According to GFN1-xTB (tight binding), GeSi9 (Cm) has a hole eff. mass (directional harmonic avg.) of 0.282 mₑ. According to DFT-PBEsol, trigonal Ga6N5P (P3m1, no. 156) (under biaxial strain of +1% in the (0001) plane) has a lattice parameter a of 3.306 angstrom, a unit-cell edge length c of 16.21 angstrom, a mass density of 5.620 g/cm^3, a mean nearest-neighbour (NN) spacing of 1.981 angstrom, a minimum distance from Ga to its nearest neighbors of 1.942 angstrom and a distance from gallium to the furthest atom in its first coordination sphere of 1.999 angstrom. According to PET-OMAD-S+D3(BJ) (machine-learned potential), trigonal ordered Ga0.5Al0.5N (P3m1, no. 156) (under biaxial strain of +2% in the (0001) plane) has a strain energy per atom of 11.33 meV atom⁻¹ and a ⟨σ_∥⟩ (tension positive) of 8.250 GPa. According to LAK, tetragonal MnFe3 (P4/mmm, no. 123) has a calculated band gap of 0.00 eV. At the HSE06@PBE level, monoclinic AsPN2Cl4 (Cm, no. 8) (+1.5% strain applied along the [010] axis) shows a calculated lowest direct bandgap of 4.432 eV. According to PBE+U, tetragonal Cu3MnO3 (P42/mnm, no. 136) has a magnetic moment per atom of 0.56 μB per atom. At the DFT-r2SCAN level, Cr2WMoN4 (P3m1) shows an electronic DOS in a window of about ±0.2 eV centered on the Fermi energy of 0.528 states/eV per atom. At the DFT-PBE level, TiAlSc2O6 (R32) shows a magnetic moment per atom of 0.10 μB per atom. At the MACE-MPA-0 (machine-learned potential) level, hexagonal manganese monotelluride (P63/mmc, no. 194) (+2% strain applied along the [11-20] axis) (remark: not the ground state) shows a strain energy per atom of 1.287 meV atom⁻¹ and a σ_uniaxial (tensile > 0) of 0.859 GPa. According to GW (G0W0 from PBEsol), rhombohedral Ge2SnTiO6 (R3m, no. 160) has a calculated lowest direct bandgap of 3.457 eV. At the DFT (LDA) level, trigonal MgZn2O3 (P3m1, no. 156) shows a K_0 of 151 GPa. According to DFT-PBEsol, monoclinic CuInW2O8 (P2, no. 3) has a V/N of 11.5 A^3/atom. Experiment gives CuInW2O8 (C2/c) a volume of 11.68 Å³/atom (diffraction). At the MACE-MPA-0+D3(BJ) (machine-learned potential) level, trigonal Sc5GaN6 (P3m1, no. 156) (in the unit cell of In5GaN6) shows a K_0 of 87 GPa. At the PET-OMAD-S (machine-learned potential) level, cubic ordered Mg0.75Cd0.25O (Pm-3m, no. 221) (under biaxial strain of +1% in the (110) plane) shows a V/N of 10.8 A^3/atom. According to rigid-ion Morse (force field), trigonal ordered Ge0.25Si0.75O2 (P3, no. 143) (under biaxial strain of +2.4% in the (0001) plane) (remark: doubtful) has a V/N of 18.3 A^3/atom. According to DFT-PBE, Ti5V2Ag21 (P-3m1) has a V/N of 17.8 A^3/atom. According to PET-MAD-S 1.6 (machine-learned potential), orthorhombic Cu6InBi (Pmm2, no. 25) has a V/N of 14.9 A^3/atom. According to WC, tetragonal HfWS5 (I4mm, no. 107) (pressurized to 1 GPa) has an electronic DOS in a window of about ±0.2 eV centered on the Fermi energy of 0.469 states/eV per atom. According to DFT (LDA), monoclinic SnCdO2 (Cm, no. 8) has a ΔH_f of -1.13 eV atom⁻¹. At the DFT-PBEsol level, trigonal Fe5CoSe6 (P-3m1, no. 164) (remark: doubtful: it includes the strain energy of another functional's geometry) shows a ΔH_f of -0.12 eV atom⁻¹. According to PET-OMat-S (machine-learned potential), Ti2V2Si3Ge (Pm) (+2% uniaxial strain along [010]) has a V/N of 14.4 A^3/atom. At the SevenNet-0 (machine-learned potential) level, tetragonal ordered W0.5Mo0.5O3 (P4cc, no. 103) (-1.5% strain applied along the [001] axis) shows a V/N of 14.3 A^3/atom. At the HSE06@PBE level, a 2D sheet of BiSb3Te6 (biaxially strained in plane by +2%) shows an EA of 4.36 eV. According to PET-OMAD-S (machine-learned potential), monoclinic Sn6SSe2Te3 (C2/m, no. 12) ((001) biaxial strain, ε_∥ = +2%, ε_⊥ = 0) has a strain energy per atom of 7.036 meV atom⁻¹ and a ⟨σ_∥⟩ (tension positive) of 1.902 GPa.